We ran GGA-PBEsol on Ni5CaSe6 (space group C2/m, monoclinic) and found that its density of states within about 0.4 eV of the Fermi energy is 0.509 states/eV per atom. We ran rev-vdW-DF2 on GeSi6C3 (space group R3m, rhombohedral) (at 1.5 GPa) and found that its computed VBM–CBM gap is 0.00 eV. We ran PET-OMAD-S (machine-learned potential) on GaAlIn2S4 (space group P1, triclinic) and found that its volume per atom is 23.2 Å³ per atom. When Ni6Gd3Ge2 (space group Im-3m, cubic) is calculated with PBE+U, the net magnetic moment μ is 1.94 Bohr magnetons per atom. We ran SCAN on Zr2La2O7 (space group Fd-3m, cubic) (under biaxial strain of +2% in the (001) plane, other dimensions fixed) and found that its harmonic average of the effective mass of holes over crystal directions is 0.832 mₑ. When ZnBa3N2O (space group P4/mmm, tetragonal) is calculated with GGA-PBEsol, the me* is 0.53 mₑ. When CuC2N3 (space group Cmcm, orthorhombic) is calculated with PET-MAD-S 1.6+D3(BJ) (machine-learned potential), the B0 is 16 GPa. We ran r2SCAN-L on antiperovskite SnCa3O and found that its volume per atom is 22.2 Å³ per atom. Experimentally, it has a volume of 22.59 Å³/atom (diffraction). When NiCo (space group P4/nmm, tetragonal) is calculated with MACE-MPA-0 (machine-learned potential), the volume per atom is 10.9 Å³ per atom. We ran r²SCAN on CrNaS2 (space group P-3m1, trigonal) and found that its largest local spin magnetic moment μ_spin is 2.933 μB and its orbital contribution to the magnetic moment of the most magnetic element is -0.015 μB. In experiments on CrNaS2 (R-3m), the ordered moment is 2.48 μB (for Cr, powder neutron diffraction). We ran OFR2 on RhIrMoTa (space group Pmmm, orthorhombic) (at the lattice parameters of WMoIrRh) (remark: doubtful) and found that its mean Fermi speed is 5.751 10⁵ m/s. We ran GGA-PBEsol on CoWSi (space group F-43m, cubic) and found that its frequency of the lowest Γ-point optical mode (negative values denote imaginary frequencies) is 251.3 cm-1.